Simulation summary

| compound | symmetry | system | functional | remark | calculated bandgap energy [eV] | observed |
|---|---|---|---|---|---|---|
| wurtzite AsGa | P6₃mc | - | DFT (PBE) | - | 0.17 | AsGa (phase not stated): band gap 1.43 eV (near room temperature) |
| cubic O₃SrTi | Pm-3m | -2.4% biaxial strain in the (110) plane | GW (G₀W₀@PBE) | - | 3.19 | unstrained O3SrTi (Pm-3m): band gap 3.2 eV (bulk) |
| MgSnN2 | R3m | on the lattice of MgGeN2 | PBE+D3 | - | 0.23 | unstrained MgSnN2 (alloy, Fm-3m): band gap 2.3 eV |
| FeCo2Pt3Ni2 | P4mm | - | RPBE | - | 0.00 | - |
| HfZrO4 | P-4m2 | - | GW (G₀W₀@PBE) | - | 5.85 | - |
| BiCa₆Cl₆P | P4/mmm | - | DFT (r2SCAN) | - | 2.06 | - |
| chalcopyrite BCuS₂ | - | +1% biaxial strain in the (001) plane, other dimensions held | DFT (PBEsol) | - | 1.60 | BCuS2 (I-42d): optical gap 3.61 eV (at an unstated temperature, by diffuse reflectance, on a powder) |
| 2H-SSeW | P6₃mc | -1% biaxial strain in the (0001) plane | optB88-vdW | - | 0.97 | SSeW (P3m1): optical gap 1.89 eV (film, 1 layer, 4 K, reflectance contrast and photoluminescence) |
| HfO₆SnSr₂ | P4/mmm | at 5 GPa | DFT (PBEsol) | - | 3.07 | - |
| CaSc₂Si₂ | P4mm | - | RPBE | - | 0.17 | - |
| MgZn2O3 | R3 | at 5 GPa | DFT (PBEsol) | - | 1.50 | MgZn2O3 (alloy, P63mc): band gap 3.99 eV (film, optical transmission) |
| HfN₈Si₅ | Pm | - | HSE06@PBE | - | 4.35 | - |
| rhombohedral FLaO | - | - | DFT (PBEsol) | - | 4.17 | - |
| ScAl3O6 | R3 | - | hybrid DFT (HSE06) | - | 7.08 | - |
| ordered Si₀.₅Ge₀.₅ | P3m1 | -1% uniaxial strain along [1-100] | HSE06@PBE | - | 0.74 | Si0.5Ge0.5 (alloy, amorphous): optical gap 1.45 eV (film, hydrogenated a-Si,Ge:H, about 50 at.% Ge, glow discharge, Tauc plot) |
| Sc₂Te₃ | - | freestanding sheet | DFT (PBEsol) | - | 0.40 | - |
| Ca₂MoO₆Ti | P4/mmm | on the lattice of Ca2TiMnO6 | HSE03 | - | 0.00 | - |
| ordered In₀.₅Sc₀.₅N | P3m1 | - | GW (G₀W₀@PBE) | - | 2.12 | - |
| rutile F₂Ni | - | - | DFT (r2SCAN) | doubtful | 0.00 | band gap 9.0 eV |
| LaLiO₆Ta₂ | P4/mmm | - | DFT (r2SCAN) | - | 0.00 | - |
| CuZr | Cm | +2.4% uniaxial strain along [100], other dimensions held | DFT (r2SCAN) | - | 0.00 | - |
| NbSn3Se8 | P-6m2 | -2.4% uniaxial strain along [11-20] | PBE+D3(BJ) | - | 0.00 | - |
| AgGeKS₃ | P2₁ | - | HSE06@PBE | - | 3.01 | - |
| Ag₂I₃ | R-3c | at 3 GPa | DFT (r2SCAN) | - | 0.00 | - |
| O₃SnSr | R-3 | on the lattice of CdSnO3 | DFT (PBEsol) | - | 3.27 | unstrained O3SnSr (Pnma): band gap 4.16 eV |
| Cd₃GeIn₂O₈ | Cm | - | PBE0@PBE | - | 2.49 | - |
| BeP₂Sc₂Te | P-6m2 | - | GW (G₀W₀@PBE) | - | 1.34 | - |
| Co₃Fe₃Si₂ | R3m | -4.5% biaxial strain in the (0001) plane | PBE+D2 | - | 0.00 | - |
| orthorhombic BaCl₂ | - | +1.5% biaxial strain in the (100) plane | DFT (PBE) | - | 5.11 | - |
| SnWO5 | Cc | - | DFT (LDA) | - | 1.63 | - |
| Al₂As₅In₅P₂ | R3m | +2% uniaxial strain along [0001], other dimensions held | DFT (PBEsol) | doubtful: the gap is so narrow that the bands may be crossed or inverted | 0.02 | - |
| ClSi₂Y₃ | P-3m1 | - | DFT (PBE) | - | 0.00 | - |